Calculated properties

1. MgZr2N3Cl (space group P4/mmm): RPBE (remark: doubtful) density of states within about 0.2 eV of the Fermi energy 0.120 states/eV per atom
2. Sc2InAlO6 (space group R3): LAK calculated bandgap 4.5 eV
3. SnCd3Se3Te (space group P4mm): rev-vdW-DF2 cell volume per atom 25 Å^3/atom
4. PbZnTe2 (space group R-3m): MACE-MPA-0 (machine-learned potential) G_VRH 10.49 GPa, Hill-averaged Young's modulus 29.22 GPa, c11 55.16 GPa, c12 43.66 GPa, c13 34.65 GPa, c33 73.38 GPa
5. PtAgCuIn (space group Pmmm): DFT (PBE) density of states within about 0.2 eV of the Fermi energy 0.390 states/eV per atom, mean Fermi velocity ⟨vF⟩ 7.194 10⁵ m/s
6. CoPtSn4 (space group P4/mmm): DFT (PBEsol) softest optical mode frequency at q = 0 (negative if unstable) 78.59 1/cm
7. VWN2 (space group Pmm2): DFT (PBE) E_form -0.7 eV/atom
8. fcc palladium: DFT (PBE) cell volume per atom 15 Å^3/atom; vs experiment: volume = 14.75 Å³/atom (diffraction)
9. Mg2SiO4 (dimagnesium silicate) (space group Fd-3m), -2.4% uniaxial strain along [110]: MACE-MPA-0+D3(BJ) (machine-learned potential) strain energy Es 5.285 meV atom⁻¹, applied uniaxial stress (σ > 0 for tension) -7.547 GPa
10. AlFe3O6 (space group R3): DFT (PBEsol) total magnetic moment per atom 0.5 μB/atom
11. Sc3InAlN5 (space group R3m), +1% uniaxial strain along [1-100]: PET-OMat-S (machine-learned potential) cell volume per atom 11 Å^3/atom
12. YScIn2N4 (space group I4/mmm): SevenNet-l3i5 (machine-learned potential) G_VRH 89.76 GPa, Hill-averaged Young's modulus 226.8 GPa, c11 282.1 GPa, c12 99.91 GPa, c13 100.5 GPa, c33 271.7 GPa
13. BiSbSeTe2, two-dimensional crystal, +1.5% biaxial strain in its plane: r2SCAN+D3(BJ) strain energy Es 3.202 meV atom⁻¹, mean in-plane stress (σxx + σyy)/2 (negative in compression) 1.201 N/m
14. Rb2Li3CrO4 (space group Ibam): PBE+U E_form -1.9 eV/atom
15. BaB2SnO6 (space group R-3): LAK calculated smallest valence-to-conduction band gap at the same k-point 4.865 eV
16. MgZnO2 (space group Pmma), -2% biaxial strain in the (100) plane: MACE-MPA-0+D3(BJ) (machine-learned potential) strain energy Es 8.271 meV atom⁻¹, mean in-plane stress (negative in compression) -6.188 GPa
17. CoNiCu2 (space group Cmmm): r2SCAN meta-GGA (remark: doubtful: it includes the strain energy of another functional's geometry) E_form 0.1 eV/atom
18. Sn3PtS8 (space group R-3m), +1.6% biaxial strain in the (0001) plane: DFT (PBEsol) calculated smallest valence-to-conduction band gap at the same k-point 0.956 eV
19. SrNbO3 (space group Imma): DFT (PBEsol) cell volume per atom 13 Å^3/atom; vs experiment: SrNbO3 (Pnma): volume = 13.07 Å³/atom (diffraction)
20. Cs2BiAsO4 (space group C2), on the lattice of Cs2BiSbO4: DFT (PBEsol) (remark: doubtful) electron band mass 0.90 mₑ
21. Mo3NbS4Se4 (space group P3m1): r2SCAN meta-GGA (remark: doubtful) density of states within about 0.4 eV of the Fermi energy 0.204 states/eV per atom
22. WO3 (space group P4/nmm), -1.6% biaxial strain in the (001) plane: HSE06@PBE calculated smallest valence-to-conduction band gap at the same k-point 2.249 eV; vs experiment: unstrained WO3 (P21/c): smallest direct gap = 3.5 eV (direct optical gap, photoelectrochemical)
23. cubic barium zirconium oxide, +2.4% uniaxial strain along [111]: PET-MAD-S 1.6 (machine-learned potential) softest optical mode frequency at q = 0 (negative if unstable) 81.32 1/cm
24. TiMoS3Se (space group P3m1): DFT-LDA (remark: doubtful: it includes the strain energy of another functional's geometry) E_form -1.1 eV/atom